First-principles data

| Compound | Space group | Case | Theory | Remark | Result | experiment |
|---|---|---|---|---|---|---|
| Ge3U(111) surface | Pm-3m | 4.8 Å film | r²SCAN | - | average DOS within approximately ±0.2 eV of the Fermi level 1.717 states/eV per atom | - |
| CoReSi | P-62m | - | LDA | - | average DOS within approximately ±0.4 eV of the Fermi level 0.855 states/eV per atom | - |
| Al3CoNiW3 | P-62c | - | HSE | - | calculated VBM–CBM gap 0.00 eV | - |
| Ga7AlSe6S2 | P3m1 | - | HISS | - | calculated largest spacing between adjacent energy levels near the Fermi level 2.082 eV; calculated ε(lowest unoccupied) − ε(highest occupied) 2.082 eV | - |
| La2SSeTe4 | Amm2 | two-dimensional (2D) nanosheet, 1 layer | r2SCAN+D3(BJ) | - | formation enthalpy -1.42 eV/atom | - |
| AgF2Ni(11-20) surface | R-3m | 7.3 Å film | HSE | doubtful: it includes the strain energy of another functional's geometry | specific surface energy 0.62 J/m^2 | - |
| C5Hf2NbTa2 | I4/mmm | neutral Ta vacancy, 50-atom cell, from the pure elements | HSE | doubtful: it includes the strain energy of another functional's geometry | formation energy 5.12 eV | - |
| In3O2Sr7 | P2/m | Zn dopant on an In site (next to 2 In and 10 Sr), 1 in 6 | r²SCAN | - | substitution energy 1.24 eV | - |
| C4HfV3 | R-3m | neutral vanadium vacancy (site 1 of 2), 32-atom cell, from the pure elements | GGA-PBEsol | - | formation energy 6.19 eV | - |
| Cu10InLa | Pmmm | neutral Cu vacancy (site 3 of 5), 24-atom cell | HSE | - | average DOS within approximately ±0.4 eV of the Fermi level 0.323 states/eV per atom | - |
| BaClNSr(11-20) surface | R3m | 15.7 Å film | optB88-vdW | - | electron affinity (EA) 1.84 eV | - |
| AlGd3MgS7 | P63 | neutral antisite Mg on the Gd sublattice, 24-atom cell | GGA-PBEsol | doubtful | net spin magnetisation per cell 34.69 μ_B; largest local magnetic moment (spin contribution) 6.929 μ_B | - |
| BrRhTe | P3m1 | Pd dopant on a Rh site, 1 in 9 | r²SCAN | doubtful: it includes the strain energy of another functional's geometry | substitution energy 0.71 eV | - |
| Ta5Ti(001) surface | P21/m | 16.0 Å film | GGA-PBEsol | - | specific surface energy 2.87 J/m^2 | - |
| fluorite-type PtSn2(311) surface | - | 7.8 Å film | r²SCAN | - | specific surface energy 0.77 J/m^2 | - |
| FrK2As | Fm-3m | - | r²SCAN | doubtful | reciprocal of the direction-averaged inverse hole effective mass 0.408 mₑ | - |
| O5Ta2 | Cmmm | neutral interstitial Au, 28-atom cell | HSE | - | calculated largest spacing between adjacent energy levels near the Fermi level 2.888 eV; calculated ε(lowest unoccupied) − ε(highest occupied) 0.000 eV | undoped O5Ta2 (Amm2): band gap = 4.0 eV (powder, diffuse reflectance) |
| W3Ti5Si8 | Pmm2 | - | r²SCAN | - | unit-cell parameter a 2.973 Å; lattice parameter b 16.00 Å; c-axis length 4.967 Å | - |
| P2W | C2/m | Ag dopant on a W site, 16.7% Ag | GGA-PBEsol | - | average DOS within approximately ±0.4 eV of the Fermi level 0.343 states/eV per atom | - |
| Al5Ba4GaSr | P-6m2 | In dopant on a Ga site, 1 in 4 | SevenNet-l3i5 (machine-learned potential) | - | substitution energy -0.38 eV | - |
| Pd2Zn5 | - | (100) film, about 13 Å thick, with Mg for the outermost Zn | r²SCAN | - | average DOS within approximately ±0.2 eV of the Fermi level 0.345 states/eV per atom | - |
| B1 CeSb(110) surface | - | 13.3 Å film | GGA-PBEsol | - | WF 3.34 eV | - |
| NaBTiO4 | I-4 | (100) surface, 12.3 Å film | GGA-PBEsol | - | IP 5.11 eV | - |
| AlGa4In3N8 | Pm | neutral antisite Al on the Ga sublattice (site 2 of 4), 32-atom cell, from the pure elements | r²SCAN | - | formation energy -1.78 eV | - |
| Au6CuInSn8 | P-3m1 | Bi dopant on a Sn site (site 2 of 4), 1 in 24 | r²SCAN | - | unit-cell parameter a 4.282 Å; c-axis length 23.84 Å; average distance from the dopant site to its 6 nearest neighbors 2.957 Å; volumetric strain based on volume per atom 0.533 % | - |
| B4NP2As | Cm | - | GGA-PBEsol | - | volume per atom 11.0 Å³ per atom | - |
| Al3MnNi2(110) surface | P4/mmm | 4.0 Å film | optPBE-vdW | doubtful: it includes the strain energy of another functional's geometry | specific surface energy 1.72 J/m^2 | - |
| Ba2CaSr | P4mm | neutral antisite Ba on the Sr sublattice, 32-atom cell, from the pure elements | r2SCAN+SOC | doubtful: it includes the strain energy of another functional's geometry | formation energy 0.04 eV | - |
| Al2In2S3Se | Cm | - | r²SCAN | - | calculated VBM–CBM gap 0.00 eV | - |
| GeS2Sc3(001) surface | Immm | 22.3 Å film | HSE | - | calculated VBM–CBM gap 0.00 eV | - |
| I3InSn | Cmcm | S dopant on an I site (site 2 of 2), 1 in 18 | r²SCAN | - | net spin magnetisation per cell 1 μ_B; largest local magnetic moment (spin contribution) 0.263 μ_B | - |
| SeZn(100) surface | Pmmn | 8.0 Å film | HSE | - | calculated direct band gap 2.882 eV | bulk SeZn (cubic, F-43m): band gap = 2.67 eV (300 K) |